Calculated properties

Within AM05, Ni₃Si₂ (P6̄m2) is found to have a volume per atom of 11.6 Å³/atom.
Within GGA-PBEsol, GaSb (R3̄m) is found to have a volume per atom of 28.8 Å³/atom.
Pb₂CdMgO₄ (Pm) was studied in PW91, where its conduction-band effective mass equals 0.60 m0.
Within r²SCAN+D3(BJ), AlB7Sb8 (Pmm2) is found to have a crystallographic density D_x of 4.610 g/cc, a mean nearest-neighbor separation of 2.180 Å, an a of 3.789 Å, a length of lattice vector b of 15.41 Å, a cell parameter along the c axis of 6.642 Å and an average first-shell bond length around the Sb site of 2.184 Å.
wurtzite InSb (P6₃mc) (+0.75% strain applied along the [11̄00] axis) was studied in LDA, where its lowest ω_opt(Γ) (< 0 if imaginary) equals 29.97 cm^-1.
Co3Pt2Cu3 (P4mm) (-3% biaxial strain in the (001) plane, other dimensions held) was studied in SevenNet-l3i5 (machine-learned potential), where its strain energy equals 36.24 meV/atom and its average in-plane normal stress (+ tensile, − compressive) equals -16.52 GPa.
Within r²SCAN+rVV10, CsCl-type PtZr is found to have a volume per atom of 18.5 Å³/atom. In the lab, it shows a volume of 18.13 Å³/atom (diffraction).
Within LAK, Al₃In₂As₅ (R3m) (ε_biax = +3% in the (0001) plane) is found to have a hole effective mass (harmonic mean over directions) of 0.207 m0, a strain energy of 19.78 meV/atom and an average in-plane normal stress (+ tensile, − compressive) of 3.890 GPa.